Calculations on MoRu8 [I4/mmm] with rev-vdW-DF2 yield a density of states within about 0.2 eV of the Fermi energy of 1.099 states/eV per atom.

Calculations on KScBi$_{2}$O$_{6}$ [R3] (R3 order with 50% unlike pairs) with r2SCAN meta-GGA yield a calculated band gap E$_{g}$ of 1.4 eV.

Calculations on Ta$_{5}$W$_{2}$ [C2/m] with r2SCAN meta-GGA yield a mean atomic volume of 17 Å³/atom.

Calculations on MgPtPd$_{2}$ [P4/mmm] with MS-PBEl yield a mean atomic volume of 15 Å³/atom.

Calculations on RbCrTe2 [C2/c] with PET-OMat-S (machine-learned potential) yield an E$_{f}$ of -0.5 eV per atom.

Calculations on Co$_{2}$Ni$_{3}$Pd$_{3}$ [P2/m] (-2% uniaxial strain along [010]) with GGA-PBEsol yield a unit cell dimension a of 4.435 Å, a lattice constant b of 2.561 Å, a c lattice constant of 8.624 Å, a ρ$_{calc}$ of 10.61 g/cc, an average nearest-neighbor distance ⟨d$_{NN}$⟩ of 2.515 Å and a shortest Ni–neighbor distance in the first coordination shell of 2.483 Å.

Calculations on Hf$_{4}$PtPd [P4/mmm] (-1.5% biaxial strain in the (001) plane) with MACE-MPA-0 (machine-learned potential) yield a mean atomic volume of 19 Å³/atom.

With DFT-LDA, we obtain for MgSc$_{2}$Ru [P4/mmm] a Debye temperature Θ$_{D}$ from the average sound velocity of 360.7 K.

With GGA-PBEsol, we obtain for TiMo$_{3}$Si$_{2}$C$_{6}$ [P3m1] (remark: doubtful: the average over energy may be far from the value at the Fermi level itself, and can even change the other way) a density of states within about 0.4 eV of the Fermi energy of 0.433 states/eV per atom.

In the lab, Sb2S3 (orthorhombic layered stibnite, Pnma) shows a band gap of 1.73 eV (single crystal, UV-visible absorption). With HSE06 hybrid DFT, we obtain for Sb$_{2}$S$_{3}$ [R$\bar{3}$c] a calculated band gap E$_{g}$ of 1.6 eV.

With HSE06 hybrid DFT, we obtain for ordered TiS$_{0.5}$Se$_{1.5}$ [P2$_{1}$/m] a hole conductivity effective mass (directional harmonic mean) of 0.446 m_e.

With GGA-PBEsol, we obtain for Sr$_{2}$WTiO$_{6}$ [C2/m] (-2.4% uniaxial strain along [100], other dimensions held) an average nearest-neighbor distance ⟨d$_{NN}$⟩ of 2.085 Å, a shortest O–neighbor distance in the first coordination shell of 1.936 Å and a longest O–X distance (X = first-shell neighbor) of 1.963 Å.

Calculations on 87R-SiC (+0.8% biaxial strain in the (0001) plane) with HSE06 hybrid DFT yield a relative change in the (0001) interplanar spacing of -0.159 %.

Calculations on ZrPt$_{6}$Cu [P4/mmm] (at 4 GPa) with PBEsol+SOC yield a density of states within about 0.2 eV of the Fermi energy of 0.861 states/eV per atom.

Calculations on MgPd$_{5}$Cu$_{2}$ [I4/mmm] with PET-MAD-S 1.6 (machine-learned potential) yield an E$_{f}$ of -0.3 eV per atom.

Calculations on Lu4CuIn3 [P4/mmm] with GGA-PBEsol yield an E$_{f}$ of -0.4 eV per atom.

Experimentally, NpCo2 (Fd-3m) has a volume of 14.56 Å³/atom (diffraction). With DFT-LDA, we obtain for NpCo$_{2}$ [Fd$\bar{3}$m] a mean atomic volume of 12 Å³/atom.

With r2SCAN meta-GGA, we obtain for CaO6I2 [C2/c] an average I-site bond length (3 nearest neighbors) of 1.826 Å.

Calculations on RuGe$_{3}$O$_{8}$ [Immm] with SevenNet-l3i5 (machine-learned potential) yield a lowest zone-center optical phonon frequency (negative if imaginary) of 137.9 1/cm.

Calculations on Ta$_{4}$Ir$_{5}$P$_{5}$ [I$\bar{4}$] (at 6 GPa) with GGA-PBEsol (remark: doubtful: two programs disagree under PBEsol) yield a hole conductivity effective mass (directional harmonic mean) of 2.027 m_e.

With HSE06 hybrid DFT, we obtain for SrPt2As [I-42d] a mean atomic volume of 27 Å³/atom.

With HSEsol, we obtain for CaPtAl$_{2}$ [Cmcm] (on the lattice of BaPtAl2) a calculated band gap E$_{g}$ of 0.0 eV.

With rev-vdW-DF2, we obtain for MgScAl$_{6}$ [P4/mmm] (+0.5% biaxial strain in the (001) plane) a density of states within about 0.2 eV of the Fermi energy of 0.427 states/eV per atom, a strain energy per atom of 0.502 meV/atom and an average in-plane stress (tensile positive) of 0.789 GPa.

Calculations on rhombohedral WS$_{2}$ (+1.5% shear strain between [1-100] and [11-20]) with HSE06+D3 yield an average nearest-neighbor distance ⟨d$_{NN}$⟩ of 2.385 Å, a shortest W–neighbor distance in the first coordination shell of 2.385 Å and a longest W–X distance (X = first-shell neighbor) of 2.397 Å.